Calculated properties

compound & symmetry & case & experiment & method & remark & result \\
\hline
FeO & #131 & - & FeO (R-3m): volume = 10.04 Å³/atom (12 K, diffraction) & PBEsol & not the ground state & volume 9.7 Å³/atom \\
MgO$_4$Zn$_3$ & #47 & fixed MgCd$_3$O$_4$ cell & Mg0.25Zn0.75O (alloy, wurtzite, P63mc): band gap = 3.8 eV (film, 300 K, optical absorption) & HSE06 & - & calculated direct band gap 1.847 eV \\